Calculated properties

Q: What does r2SCAN+rVV10 give for C7H10CuF6NS2 (C2/c)?
A: The volume is 10.6 Å³ per atom.

Task: estimate the r2SCAN+rVV10 result for NpSrK2Se4 (P2/m).
Answer: volume 30.7 Å³ per atom

Q: What does r2SCAN give for OsLu2B6 (Pbam)?
A: The volume is 10.2 Å³ per atom.

Task: estimate the r2SCAN result for RbPaP2O8 (P-3).
Answer: volume 17.4 Å³ per atom

Q: What does r2SCAN+U give for SnNpBr6 (P-31c)?
A: The volume is 35.2 Å³ per atom.

Q: What does r2SCAN give for BeIrKH6 (P312)?
A: The volume is 10.5 Å³ per atom.

Task: estimate the r2SCAN result for In2FeLa6 (I4/mmm).
Answer: volume 31.6 Å³ per atom

Task: estimate the r2SCAN+rVV10 result for InSnIBr4 (C2/m).
Answer: volume 40.0 Å³ per atom

Q: What does r2SCAN give for Y3CSb (P4/mbm)?
A: The volume is 23.1 Å³ per atom.

Q: What does r2SCAN give for Ga3ZnHf4 (Pmm2)?
A: The volume is 18.4 Å³ per atom.

Task: estimate the r2SCAN+U result for CaNpP2O8 (C2).
Answer: volume 12.8 Å³ per atom

Q: What does r2SCAN+rVV10 give for HoDy3Cs4Se8 (R-3m)?
A: The volume is 31.7 Å³ per atom.

Q: What does r2SCAN+U give for NpPdNi2O8 (Cmmm)?
A: The volume is 11.1 Å³ per atom.

Q: What does r2SCAN give for K3Sb7O9S3 (P63)?
A: The volume is 23.2 Å³ per atom.

In experiments on Ga2(TeO3)3·3H2O (R3c), the volume is 11.62 Å³/atom (295 K, diffraction).
Task: estimate the r2SCAN result for Ga2(TeO3)3·3H2O (R3c).
Answer: volume 11.1 Å³ per atom

Q: What does r2SCAN give for Cu2RhY8 (C2/m)?
A: The volume is 25.9 Å³ per atom.

Q: What does r2SCAN give for RhMo5V6 (Immm)?
A: The volume is 14.1 Å³ per atom.

Q: What does r2SCAN give for Bi2GaMg4 (P1)?
A: The volume is 24.6 Å³ per atom.

Q: What does r2SCAN give for ZnFr2F5 (P4/mmm)?
A: The volume is 22.7 Å³ per atom.

Q: What does r2SCAN+U give for Rb2YPuO6 (Fm-3m)?
A: The volume is 15.7 Å³ per atom.

In experiments on Al3RbP6O20 (C2221), the volume is 12.64 Å³/atom (diffraction).
Task: estimate the r2SCAN result for Al3RbP6O20 (C2221).
Answer: volume 12.8 Å³ per atom

Measurements on SrHAsO4·H2O (Pbca) find a volume of 11.31 Å³/atom (diffraction).
Task: estimate the r2SCAN result for SrHAsO4·H2O (Pbca).
Answer: volume 11.2 Å³ per atom

Q: What does r2SCAN give for AuNiZr4 (P4/mcc)?
A: The volume is 19.8 Å³ per atom.

Q: What does r2SCAN give for HgRu(SO4)2 (P-1)?
A: The volume is 13.8 Å³ per atom.

Task: estimate the r2SCAN result for AlSrGeF (P4/nmm).
Answer: volume 19.8 Å³ per atom

Task: estimate the r2SCAN+rVV10 result for AuCaSrAs (F-43m).
Answer: volume 25.1 Å³ per atom

Q: What does r2SCAN+rVV10 give for diboron tetrafluoride (P21/c)?
A: The volume is 11.9 Å³ per atom.

Task: estimate the r2SCAN result for Co2La8C (C2/m).
Answer: volume 30.1 Å³ per atom

Q: What does r2SCAN give for Ga8PtPd2 (C2/m)?
A: The volume is 16.4 Å³ per atom.

Task: estimate the r2SCAN+rVV10 result for PbCs2Cl4 (I4/mmm).
Answer: volume 38.5 Å³ per atom

Q: What does r2SCAN give for CoMnScGe2 (I-4m2)?
A: The volume is 15.4 Å³ per atom.

Q: What does r2SCAN give for Ba2NiPd3Sn4 (P-4m2)?
A: The volume is 24.1 Å³ per atom.